First-principles data

Task: estimate the LDA result for ZnAl3C3 [R3m] (remark: doubtful: it includes the strain energy of another functional's geometry).
Answer: formation energy 0.21 eV/atom

Q: What does RPBE give for In2AlGaO6 [R3] (remark: doubtful: it includes the strain energy of another functional's geometry)?
A: The formation energy is -1.73 eV/atom.

Task: estimate the PBE result for PtRu₃O₈ [Cmmm, No. 65] (remark: doubtful: it includes the strain energy of another functional's geometry).
Answer: formation energy -0.86 eV/atom

Q: What does r2SCAN give for ordered Sn₀.₆₂₅Si₀.₃₇₅ [P-43m, No. 215]?
A: The formation energy is 0.14 eV/atom.

Q: What does AM05 give for Cu₃TeS₃Cl [R3m, No. 160]?
A: The formation energy is -0.16 eV/atom.

Task: estimate the SCAN result for PbHg₃S₄ [Pm-3m, No. 221] (remark: doubtful: it includes the strain energy of another functional's geometry).
Answer: formation energy -0.14 eV/atom

Task: estimate the r2SCAN result for TaMoN2 [P3m1] (remark: doubtful: it includes the strain energy of another functional's geometry).
Answer: formation energy -0.85 eV/atom

Q: What does PBE give for NbAs2 [C2/m] (remark: doubtful: it includes the strain energy of another functional's geometry)?
A: The formation energy is -0.50 eV/atom.

Task: estimate the r2SCAN result for SnPd₂Li [Fm-3m, No. 225].
Answer: formation energy -0.65 eV/atom

Task: estimate the PBE+D3(BJ) result for Mo₃SSe₅ [Cm, No. 8].
Answer: formation energy -0.73 eV/atom

Task: estimate the PBEsol+D3 result for K8Se3S [Pm-3m] (remark: doubtful: it includes the strain energy of another functional's geometry).
Answer: formation energy -1.11 eV/atom

Q: What does PBE give for a 2D form of SnTiTeSSe₂?
A: The formation energy is -0.62 eV/atom.

Task: estimate the optB88-vdW result for Ti₂TaGe₂Si₄ [P2, No. 3].
Answer: formation energy -0.36 eV/atom

Q: What does PET-OMAD-S (machine-learned potential) give for a sheet of Sn2SiGeSe8?
A: The formation energy is -0.27 eV/atom.

Q: What does PBE give for MnBi [P63/mmc]?
A: The formation energy is 0.19 eV/atom.
Experimentally, MnBi (P63/mmc) has a formation enthalpy of -19.61 kJ/mol (powder).

Task: estimate the PBE result for ordered Ta₀.₅Nb₀.₅P₂ [Cm, No. 8] (remark: doubtful: it includes the strain energy of another functional's geometry).
Answer: formation energy -0.72 eV/atom

Task: estimate the MACE-MPA-0 (machine-learned potential) result for PbCdTe2O6 [Pm].
Answer: formation energy -1.22 eV/atom

Task: estimate the r2SCAN+rVV10 result for Ag2Ni3Sn2 [Cm] (remark: doubtful: it includes the strain energy of another functional's geometry).
Answer: formation energy 0.08 eV/atom

Task: estimate the LDA result for FeAgAs [P4/nmm, No. 129].
Answer: formation energy -0.10 eV/atom

Task: estimate the PET-OMat-S (machine-learned potential) result for ordered Ta₂.₅Nb₁.₅CN [Pm, No. 6].
Answer: formation energy -0.72 eV/atom

Task: estimate the PBEsol result for a sheet of Sn2GeTeSe5.
Answer: formation energy -0.20 eV/atom

Q: What does PBE give for LiAgO [I4/mmm]?
A: The formation energy is -1.03 eV/atom.

Q: What does PET-OMat-S (machine-learned potential) give for MoTiP [Pmn2₁, No. 31]?
A: The formation energy is -0.83 eV/atom.

Q: What does PBE+D3(BJ) give for a 2D form of ordered Hf₀.₅Zr₀.₅S₁.₅Te₀.₅ [Cm, No. 8] (1-layer)?
A: The formation energy is -1.36 eV/atom.

Task: estimate the PBE+D3(BJ) result for ordered W₁.₅Mo₀.₅SO₃ [Cm, No. 8].
Answer: formation energy -1.62 eV/atom

Q: What does PBEsol give for Al₂Si₂O₇ [C2/c, No. 15]?
A: The formation energy is -2.99 eV/atom.
In experiments on Al2Si2O7 (metakaolinite), the formation enthalpy is -3341 kJ/mol, or -3.1481 eV/atom (298 K).

Task: estimate the PBE result for a 2D form of Bi₄Sb₂STe₈ [C2/m, No. 12] (1-layer) (remark: doubtful: it includes the strain energy of another functional's geometry).
Answer: formation energy -0.21 eV/atom

Task: estimate the PBE result for HfY₂O₅ [Cmcm, No. 63].
Answer: formation energy -3.54 eV/atom

Q: What does PBE+D3(BJ) give for 10H-lead(II) iodide?
A: The formation energy is -0.93 eV/atom.
In the lab, PbI2 (P-3m1) shows a formation enthalpy of -0.606 eV/atom (298 K).

Q: What does PBE give for SrFe2As2 [I4/mmm] (remark: doubtful)?
A: The formation energy is -0.54 eV/atom.

Q: What does PBE give for chalcopyrite AgGaS2 [I-42d]?
A: The formation energy is -0.52 eV/atom.
In experiments on it, the formation enthalpy is -302.8 kJ/mol (298 K, EMF).

Task: estimate the SevenNet-0 (machine-learned potential) result for a 2D form of GePtS₂Se₂ [P2/m, No. 10] (1-layer) (remark: doubtful: it includes the strain energy of another functional's geometry).
Answer: formation energy -0.31 eV/atom